Simulation summary

Experimentally, Gd5Si3 (P63/mcm) has a volume of 25.19 Å³/atom (diffraction). We ran hybrid DFT (HSE06) on Gd₅Si₃ [#193] and found that its volume is 25.6 A^3/atom.
As measured, Nb3Br8 (R-3m) has a volume of 25.64 Å³/atom (diffraction). We ran r2SCAN+rVV10 on beta-triniobium octabromide and found that its volume is 25.8 A^3/atom.
In experiments on ZnTe (F-43m), the volume is 28.08 Å³/atom (diffraction). When ZnTe [F-43m] is calculated with r2SCAN-L, the volume is 28.8 A^3/atom.
We ran revPBE on Heusler Pd₂LiGe [#225] and found that its volume is 14.3 A^3/atom.
Measurements on InBiBa2S5 (Cmc21) find a volume of 27.36 Å³/atom (293 K, diffraction). We ran optB86b-vdW on InBiBa₂S₅ [#36] and found that its volume is 27.0 A^3/atom.
In experiments on NiZr (Cmcm), the volume is 16.65 Å³/atom (diffraction). We ran vdW-DF-cx on CrB-type NiZr and found that its volume is 16.2 A^3/atom.
Measurements on BiAgP2S6 (P-1) find a volume of 21.67 Å³/atom (293 K, diffraction). We ran hybrid DFT (HSE06) on BiAgP₂S₆ [#2] (remark: it relaxed far from the starting structure) and found that its volume is 24.1 A^3/atom.
As measured, TlTiO(PO4) (Pna21) has a volume of 13.72 Å³/atom (293 K, diffraction). When TlTiO(PO4) [Pna21] is calculated with r2SCAN0, the volume is 13.7 A^3/atom.